Calculated properties

elemental sodium (Na) in Im-3m / PET-OMAD-S (machine-learned potential) / mean atomic volume: 36.2 Å3/atom; vs measured: volume = 37.71 Å³/atom (5 K, diffraction)
antifluorite disodium telluride, +1.6% uniaxial strain along [110] / PET-OMat-S (machine-learned potential) / mean atomic volume: 33.1 Å3/atom; vs measured: unstrained Na2Te (Fm-3m): volume = 32.60 Å³/atom (diffraction)
InN in Cmc21 / PET-OMAD-S (machine-learned potential) / mean atomic volume: 15.5 Å3/atom; vs measured: InN (P63mc): volume = 15.39 Å³/atom (diffraction)
ordered Nb<sub>0.5</sub>Ta<sub>0.5</sub>Co<sub>3</sub> in P-6m2 / PBEsol / mean atomic volume: 11.5 Å3/atom
chalcopyrite GaP<sub>0.5</sub>As<sub>0.5</sub> in I-42d / PBEsol / mean atomic volume: 21.3 Å3/atom
ordered Al<sub>0.5</sub>Ga<sub>0.5</sub>P in P-4m2 / PBEsol / mean atomic volume: 20.3 Å3/atom
boron nitride (BN) in Fm-3m / r2SCAN+D3(BJ) / mean atomic volume: 5.3 Å3/atom; vs measured: BN (F-43m): volume = 5.91 Å³/atom (diffraction)
intermetallic TiVRu<sub>2</sub> in Fm-3m / PET-OMAD-S (machine-learned potential) / mean atomic volume: 13.6 Å3/atom